Compound	Space group	System	observed	Method	Remark	Result
BaRu2O8	C2/m	-	-	r2SCAN+U	-	maximum local magnetic moment 0.37 Bohr magnetons; saturation magnetic polarisation J$_{s}$ 0.00 T; energy advantage of parallel spin alignment over the best alternative arrangement -6 meV per magnetic atom
UFeIr$_{2}$ (1 1 1)	P4/mmm	-	-	r²SCAN	-	work function Φ 3.84 eV
ZrTaC$_{2}$ (10-14)	R-3m	slab: large	-	RPBE	-	hydrogen adsorption energy calculated with the RPBE functional 0.07 eV; RPBE adsorption energy of OH -0.362 eV; RPBE adsorption energy difference ΔE_H − ΔE_OH 0.43 eV
CaBe$_{2}$N$_{2}$	P-3m1	-	-	r2SCAN+U, scaled to measurement	-	Mn²⁺ luminescence energy from r2SCAN+U 1.59 eV
Fe$_{4}$Ni$_{3}$	P-1	-	-	r2SCAN+rVV10	-	computed electronic band gap 0.00 eV
CaTb$_{2}$Se$_{4}$	Pnma	-	-	G0W0@r2SCAN	4f levels left out	computed G₀W₀ gap 2.56 eV
Sr$_{2}$CaWO$_{6}$	I4/m	-	Sr2CaWO6 (P21/c): band gap = 3.6 eV (powder, diffuse reflectance)	r2SCAN+rVV10	-	computed electronic band gap 3.50 eV
cation-ordered orthorhombic ZnTiN$_{2}$ (3 2 0)	-	-	-	r²SCAN	may be polar	surface energy per unit area 1.85 J/m^2
SnHgCu$_{2}$Te$_{3}$Se	Cm, no. 8	-	-	HSE	-	computed electronic band gap 0.29 eV
Ag$_{4}$Cd$_{3}$Sn (0 0 1)	Pmma	-	-	r²SCAN	-	surface energy per unit area 0.57 J/m^2
HgSb2	P-3m1	-	-	r2SCAN+rVV10	-	atomic volume 28.6 Å^3/atom
Mg$_{7}$In$_{8}$MoF$_{40}$	P-1	-	-	HSE	-	computed electronic band gap 0.00 eV
W$_{3}$Re (2 1 1)	Pm-3n	-	-	r²SCAN	-	work function Φ 4.59 eV
ZnBeGe$_{2}$N$_{4}$	Pc	-	-	r²SCAN	-	modulus of rigidity (G) 126 GPa; modulus of elasticity in tension 310 GPa
Fe$_{3}$GeTe$_{2}$	P6$_{3}$/mmc	-	-	r2SCAN+rVV10	-	E$_{exf}$ 26.6 meV Å⁻²
K$_{2}$HoWO$_{4}$(PO$_{4}$)	Ibca	vacancy on the O sublattice	-	the study of a defect in DD-RSH-CAM (with r2SCAN's lattice and size correction)	4f levels left out	min(E$_{T}$ − E$_{V}$, E$_{C}$ − E$_{T}$) for the deepest defect level in DD-RSH-CAM 4.01 eV; anion vacancy donor level below the conduction band minimum (DD-RSH-CAM) 4.01 eV